DFT results

[LDA] Ge4STe3 (Pm), biaxial ε_∥ = +1.5%, (010) plane: computed bandgap energy = 0.00 eV
[HSE06] Zn2SeTe (P3m1): computed bandgap energy = 1.09 eV [experiment: ZnSe0.5Te0.5 (alloy, F-43m): band gap 2.12 eV]
[r2SCAN] ZrH2 (I4/mmm), constrained to the TiH2 lattice: computed bandgap energy = 0.00 eV
[vdW-DF-cx] Sc2Ge2S5 (P-3m1): computed bandgap energy = 0.94 eV
[r2SCAN+SOC] Pd3Mg (I4/mmm), constrained to the Pd3Tl lattice: computed bandgap energy = 0.00 eV
[mBJ] Cu2H2OS (Pm), biaxial ε_∥ = +0.8%, (001) plane: computed bandgap energy = 0.84 eV
[GW (G₀W₀@PBE)] lonsdaleite Si: computed bandgap energy = 0.94 eV [experiment: band gap 1.2 eV (4-layer polytype, optical transmission)]
[HSE06] WTi3Se5Te3 (P3m1): computed bandgap energy = 0.00 eV
[HSE06] KRb3Ni2O4 (Amm2), biaxial ε_∥ = +2.4%, (001) plane: computed bandgap energy = 3.89 eV
[PBEsol] tetragonal SrWO4, at 8 GPa: computed bandgap energy = 4.32 eV
[PBE+D3(BJ)] Al4TeSeS2 (P3m1), uniaxially strained by +0.75% along [1-100]: computed bandgap energy = 0.28 eV
[PBE0@PBE] Bi2O3 (P-3m1), at 3 GPa: computed bandgap energy = 2.69 eV [experiment: Bi2O3 (α) at ambient pressure: band gap 2.85 eV (indirect)]
[PBEsol] Co8SiGe3 (P-6m2), at 7.5 GPa: computed bandgap energy = 0.00 eV
[MS2] SnSiGe2O8 (P-1), +1% biaxial strain in the (001) plane, other dimensions held: computed bandgap energy = 1.99 eV
[HSE03] Y2HfTiO7 (Cm), biaxial ε_∥ = -3%, (010) plane: computed bandgap energy = 5.51 eV
[HSE06@PBE] In2GaP3 (P3m1), biaxial ε_∥ = +2%, (0001) plane (remark: doubtful: a single step from semilocal orbitals may not be sound here): computed bandgap energy = 0.80 eV